RbCl (Pm$\bar{3}$m) | r2SCAN+U+rVV10 | volume: 29.3 Å³/atom; vs experiment: RbCl (Fm-3m): volume = 35.63 Å³/atom (diffraction)
CeTh$_{2}$H$_{6}$ (I4/mmm) | r2SCAN+rVV10 | volume: 13.7 Å³/atom